First-principles data

Rb2KTeH [#123], uniaxial [100] strain of +2%; WC; volume per atom: 33.1 Å3/atom
Ba2ZnSeO6 [#225]; GAM (remark: without LO-TO splitting); maximum zone-center phonon frequency (no LO-TO splitting): 589 cm-1
MgCd2S3 [#164], -1.5% (0001) biaxial strain; DFT-r2SCAN; energy difference ΔE with respect to the unstrained lattice: 4.591 meV per atom; mean in-plane stress σ_∥ (positive = tensile): -2.365 GPa
Li2WOF5 [#8]; DFT-r2SCAN; electronic density of states near the Fermi level (within about 0.2 eV): 0.587 states/eV per atom
copper gallium oxide (CuGaO2) [#122]; DFT-r2SCAN; volume per atom: 11.7 Å3/atom [experiment: CuGaO2 (R-3m): volume 11.32 Å³/atom (diffraction)]
Cu2Sb-type MnAlGe [P4/nmm]; HSEsol; electronic density of states near the Fermi level (within about 0.2 eV): 0.298 states/eV per atom; spin polarisation of the electronic states near the Fermi level: -29.90 %; largest single-site spin moment (m_max): 3.703 μB [experiment: ordered moment 1.7 μB (Cu2Sb type, for Mn, M(I) site)]
Ba2V3O9 [P21], +2.25% uniaxial strain along [001]; PBEsol+U; net spin moment: 0.07 μB per atom
GaAl2N3 [#119]; HSE06@PBE; calculated minimum direct energy gap: 4.575 eV [experiment: GaAl2N3 (alloy, P63mc): band gap 4.87 eV (film, optical transmittance and reflectance)]
CaSbNO2 [Ima2]; DFT-PBEsol (remark: doubtful); harmonic mean of the directional hole effective masses: 1.632 m₀
CoNi3Si8 [#65]; r2SCAN+SOC; volume per atom: 12.8 Å3/atom
CdLaYAl [#216], using the MgLaYAl cell parameters; DFT-r2SCAN (remark: without LO-TO splitting); maximum zone-center phonon frequency (no LO-TO splitting): 201 cm-1
AlSc2Zr [#123]; DFT-PBEsol; electrical resistivity at 300 K: 46.1 uOhm cm
ordered Sr0.25Ca0.75AuP [#12]; DFT-PBEsol; arithmetic mean of the Voigt and Reuss shear moduli: 38.11 GPa; Young's modulus E in the Hill approximation: 97.88 GPa; maximum zone-centre phonon frequency ω_max of the modelled cell: 326.4 cm-1; ΔH_mix relative to SrAuP (P63/mmc) and CaAuP (P63/mmc): 4.365 meV per atom; VRH Poisson's ratio: 0.284; aggregate compressional wave velocity V_P: 4.121 km/s
NaGaS2 [P-3m1]; vdW-DF-C09; volume per atom: 18.8 Å3/atom
W2IrRh [#123]; DFT-PBEsol; elastic stiffness constant C13: 228.5 GPa; elastic stiffness constant C33: 577.9 GPa; elastic stiffness constant C44: 227.4 GPa; VRH Poisson's ratio: 0.269; aggregate compressional wave velocity V_P: 5.622 km/s; polycrystalline shear wave velocity: 3.161 km/s
GeSi2 [#74], +1% [010] uniaxial strain, lateral dimensions fixed; revTPSS; energy difference ΔE with respect to the unstrained lattice: 1.078 meV per atom; σ (uniaxial, tension positive): 1.665 GPa